Compound; Symmetry; Case; Theory; Remark; Result; expt.
ordered Sc0.5Ga0.5N; No. 166; -; vdW-DF-cx; doubtful: it includes the strain energy of another functional's geometry; E_f -1.39 eV atom⁻¹; -
WO3; P4/nmm; +1.6% biaxial strain in the (001) plane; WC; -; "strain energy E_s 10.22 meV atom⁻¹; average in-plane stress (tensile positive) 7.369 GPa"; -
VSn3S7Te; No. 160; -; PBE; -; V/N 24.6 A^3/atom; -
Pb2HfTiO6; No. 160; -; PBEsol; -; Debye characteristic temperature from elastic data 308.8 K; -
Pt3Pd4NiSi8; Pm; +1.5% uniaxial strain along [100]; WC; -; computed band gap E_g 0.00 eV; -
W3Pt; Pm-3m; on the lattice of Fe3Pt; WC; -; "electronic density of states near the Fermi level (within about 0.2 eV) 0.602 states/eV per atom; mean Fermi velocity ⟨v_F⟩ 8.125 10⁵ m/s"; -
Ga2Al3P3As2; No. 160; (0001) plane strained biaxially by -0.75%; PBE; -; "orientationally averaged effective hole mass (harmonic average) 0.236 m0; strain energy E_s 1.378 meV atom⁻¹; average in-plane stress (tensile positive) -1.303 GPa"; -
CuSbN2; No. 122; -; LDA; -; "crystallographic density D_x 6.887 g/cm3; mean nearest-neighbor separation 2.024 angstrom; cell length a 4.657 angstrom"; -
AlYO3; No. 156; -; PBE; without LO-TO splitting; top zone-centre optical mode 749 1/cm; -
Cd2InVO6; No. 12; uniaxial strain ∥ [001]: +1%; LDA; -; computed minimum vertical band gap 1.120 eV; -
CuInW2O8; No. 3; uniaxial strain ∥ [001]: +2%; r2SCAN; doubtful; m_e* 2.07 m0; -
Ni2AsP2O10; No. 11; -; PBE+U; -; magnetic moment 0.00 Bohr magnetons per atom; -
In4AlBAs6; No. 21; -; PET-OMAD-S (machine-learned potential); -; min. optical phonon freq. at Γ (imag. as negative) 48.61 1/cm; -
BaHgS2; No. 166; -; r2SCAN; -; computed minimum vertical band gap 3.309 eV; -
β′-TaRu; -; 3 GPa; PBEsol; -; V/N 15.3 A^3/atom; TaRu (P4/mmm) at ambient pressure: volume 15.96 Å³/atom (diffraction)
GeSc4Te7; No. 164; -; LDA; without LO-TO splitting; top zone-centre optical mode 256 1/cm; -
RbCl; Fm-3m; on the lattice of RbBr; PBEsol; -; "mean nearest-neighbor separation 3.423 angstrom; ⟨d⟩ from the Cl site to its 6 NNs 3.423 angstrom"; -
MnCoPdNi; No. 25; -; MACE-MPA-0 (machine-learned potential); -; V/N 12.9 A^3/atom; -
KYGa2Sb2; Pmm2; at 1.5 GPa; PBE; -; V/N 28.0 A^3/atom; -
AlB2N2P; No. 187; 3 GPa; PBE0; doubtful: the run may have ended in a false, metastable or unconverged electronic or spin state; computed minimum vertical band gap 0.465 eV; -
Fe2Pt2PdNi; No. 8; -; EAM (force field); -; V/N 12.8 A^3/atom; -
ordered InTe0.5Se0.5; -; two-dimensional (2D) nanosheet; LDA; -; orientationally averaged effective hole mass (harmonic average) 0.810 m0; -
Ba2PbHfO6; No. 123; -; MACE-MPA-0 (machine-learned potential); -; V/N 15.6 A^3/atom; -
beta-Mn2V2O7; -; (100)-plane biaxial strain: +3%, cell clamped out of plane; PBE+U; -; "maximum site-projected spin moment 4.695 μB; strain energy E_s 15.34 meV atom⁻¹; average in-plane stress (tensile positive) 5.781 GPa"; unstrained Mn2V2O7 (alpha, triclinic, P-1): ordered moment 5.19 μB (single crystal, for Mn, 4 K, single-crystal neutron diffraction refinement)
Pd2AuIn2; No. 156; -; r2SCAN; -; electronic density of states near the Fermi level (within about 0.2 eV) 0.368 states/eV per atom; -
In2GaAs3; No. 156; -; PET-MAD-S 1.6 (machine-learned potential); -; "G_VRH 28.85 GPa; isotropic Young's modulus in the Voigt–Reuss–Hill (VRH) scheme 74.14 GPa; single-crystal elastic constant C11 99.41 GPa; single-crystal elastic constant C12 38.22 GPa; single-crystal elastic constant C13 31.73 GPa; single-crystal elastic constant C33 114.7 GPa"; -
La2Ag3Pd3Al4; No. 38; (100) plane strained biaxially by -0.8%; PBE; -; "electronic density of states near the Fermi level (within about 0.4 eV) 0.527 states/eV per atom; strain energy E_s 1.160 meV atom⁻¹; average in-plane stress (tensile positive) -1.215 GPa"; -
SiWO5; I4mm; -; PBEsol; doubtful; m_e* 1.09 m0; -
hexagonal CdTe; -; -; PBE; -; computed band gap E_g 0.59 eV; CdTe (P63mc): band gap 1.47 eV (film, UV-Vis absorption)
TiVGe4; No. 22; -; PBE; -; E_f -0.28 eV atom⁻¹; -
TaSiCSn; No. 25; 20 GPa; PBEsol; -; electronic density of states near the Fermi level (within about 0.2 eV) 0.429 states/eV per atom; -
CoCu2Al; No. 160; -; PBEsol; -; magnetic moment 0.24 Bohr magnetons per atom; -